First-principles data

Within DFT-r2SCAN, hexagonal Ti6Ga2B (P-62m) is found to have a B_0 of 140 GPa. Within DFT-HSE06, Li4AgCl5 (C2/m) is found to have a theoretical bandgap of 5.16 eV. Within DFT-HSE06, monoclinic Cs2BiCl5 (C2/m) is found to have a theoretical minimum direct band gap of 4.66 eV. Within PBEsol+DMFT at 600 K with a fixed double counting, paramagnetic, NiPSe3 (C2/m) (double counting: fixed, kelvin: 600) is found to have a ratio of the DMFT effective mass to the band mass of 2.6, a γ_DMFT per f.u. of 17.2 mJ/(mol K²), a max. long-lived local moment m_z (DMFT, PM phase) of 0.8 μB and a largest equal-time local moment along one axis in DMFT of 1.21 μB. Within r2SCAN+rVV10, tetragonal FeTlAs (P4/nmm) is found to have a density of 8.47 g cm⁻³, an E_hull (compound itself excluded from the hull) of 26 meV per atom, an E_coh of 3.51 eV atom⁻¹ and a N(E_F) of 0.08 per eV per atom. Within DFT-r2SCAN, monoclinic Pd2GaSn (P21/m) is found to have a mean atomic volume of 17.7 Å3/atom. orthorhombic Li2MnOS (Pmma) was studied in DFT-HSE06, where its theoretical bandgap equals 2.83 eV. tetragonal CsCa4P3 (P4/mmm) was studied in HSEsol, where its mean atomic volume equals 33.4 Å3/atom. Within r2SCAN+U, BaY2NiO5 (Immm) is found to have a maximum local magnetic moment of 1.61 μB, a saturation magnetization of 0.00 T and a magnetic energy difference ΔE = E_other − E_FM (lowest-energy other order) of -57 meV per magnetic atom. PdF4 (Cmce) was studied in r2SCAN+rVV10, where its magnetic moment equals 0.00 μ_B/atom. tetragonal FeP2O6 (I-42m) was studied in DFT-r2SCAN, where its theoretical minimum direct band gap equals 0.99 eV. Eu2AlSiO6 (I4/mmm) was studied in DFT-r2SCAN, where its B_0 equals 222 GPa. Within r2SCAN+rVV10, Bi2O3 (C2/c) is found to have a mean atomic volume of 17.3 Å3/atom. In the lab, Bi2O3 (P-421c) shows a volume of 16.91 Å³/atom (diffraction). Within r2SCANh, NaIrS2 (R-3m) is found to have a theoretical bandgap of 2.04 eV. Y2Pt2In (P4/mbm) was studied in DFT-PBE, where its density equals 10.15 g cm⁻³, its E_coh equals 5.44 eV atom⁻¹ and its N(E_F) equals 0.64 per eV per atom. Within DFT-HSE06, monoclinic NaLiAu2S4 (C2/m) is found to have a magnetic moment of 0.00 μ_B/atom. tetragonal Cs2AgMnF6 (P42/mnm) was studied in DFT-r2SCAN, where its magnetic moment equals 0.40 μ_B/atom. orthorhombic VMn2B2C (Cmmm) was studied in DFT-PBE, where its density equals 6.30 g cm⁻³, its E_hull (compound itself excluded from the hull) equals 13 meV per atom, its E_coh equals 6.08 eV atom⁻¹ and its N(E_F) equals 0.58 per eV per atom. tetragonal Cu2BeSiS4 (I-4) was studied in DFT-HSE06, where its theoretical minimum direct band gap equals 3.01 eV. monoclinic (C4H8O2)(Br2) (C2/m) was studied in vdW-DF2, where its formation enthalpy equals -0.26 eV atom⁻¹. trigonal MnZr2NS2 (P-3m1) was studied in r2SCAN+rVV10, where its mean atomic volume equals 15.5 Å3/atom. orthorhombic Tl2PtS2 (Pbam) was studied in r2SCANh, where its theoretical minimum direct band gap equals 1.36 eV and its density equals 9.12 g cm⁻³. HgSc2O4 (C2/m) was studied in DFT-r2SCAN, where its E_hull (compound itself excluded from the hull) equals 5 meV per atom. trigonal Cu3MoCl6 (P31m) was studied in r2SCAN+rVV10, where its mean atomic volume equals 21.0 Å3/atom.